First-principles data

When InAl4N3As2 (I-4m2) is calculated with DFT-LDA, the density of states N(E) averaged over approximately E$_{F}$ ± 0.2 eV is 0.115 states/eV per atom, the shear modulus (VRH average) is 42.98 GPa, the Young's modulus (Voigt–Reuss–Hill average) is 115.5 GPa, the C11 is 190.5 GPa, the C12 is 90.58 GPa and the C13 is 103.4 GPa.
We ran LAK on rhombohedral gold tin antimonide (AuSn$_{2}$Sb) (R-3m) and found that its density of states N(E) averaged over approximately E$_{F}$ ± 0.2 eV is 0.395 states/eV per atom and its Fermi velocity averaged over the Fermi surface is 10.09 10⁵ m/s.
We ran DFT (PBEsol) on orthorhombic Co-Ni-Ru compound Co$_{2}$Ni$_{3}$Ru$_{3}$ (Immm) and found that its density of states N(E) averaged over approximately E$_{F}$ ± 0.4 eV is 1.403 states/eV per atom, its spin polarization around the Fermi energy is -6.52 %, its shear modulus (VRH average) is 129.7 GPa, its Young's modulus (Voigt–Reuss–Hill average) is 335.1 GPa, its highest zone-center phonon frequency of the computed cell is 256.2 1/cm and its largest atomic spin magnetic moment is 1.154 μB.
When Cd4SSeTe2 (No. 25) is calculated with HSE06 hybrid DFT, the calculated band gap is 0.0 eV.
We ran r2SCAN meta-GGA on cubic barium aluminum bismuth oxide (Ba$_{2}$AlBiO$_{6}$) (Fm-3m) and found that its cell parameter a is 8.131 Å, its theoretical density is 7.494 g/cm3 and its mean nearest-neighbor separation is 2.152 Å.
When tetragonal AuLa$_{2}$LiO$_{2}$Se$_{2}$ (P-4m2) ((001)-plane biaxial strain: +0.8%) is calculated with TM, the cell volume per atom is 19 A^3/atom.
When rhombohedral zinc tin fluoride (ZnSnF$_{6}$) (R-3) is calculated with G0W0+BSE, the electron–hole binding energy of the lowest direct excitonic state is 1.480 eV and the n$_{BSE}$(589 nm) is 1.458.
When K2Pb2S3 (C2/m) is calculated with r2SCAN meta-GGA, the calculated band gap is 1.5 eV.
When monoclinic SnGeSe$_{4}$ (C2) (under uniaxial strain of -2% in the [100] direction) is calculated with HSE06 hybrid DFT, the cell volume per atom is 31 A^3/atom.
We ran MACE-MPA-0 (machine-learned potential) on Pd2In3 (P-3m1) (+2.4% uniaxial strain along [0001]) and found that its min. optical phonon freq. at Γ (imag. as negative) is 78.72 1/cm.
When B3 BeSe is calculated with DFT-LDA, the mean electronic dielectric constant ε$_{∞}$ is 6.134, the polarization-averaged long-wavelength refractive index is 2.477 and the n$_{e}$ − n$_{o}$ is 0.000. As measured, it has an electronic permittivity of 6.1.
We ran HSE06 hybrid DFT on monoclinic potassium sodium thallium iodide (KNaTl$_{2}$I$_{4}$) (P2/m) (under uniaxial strain of -3% in the [100] direction) and found that its calculated band gap is 3.6 eV.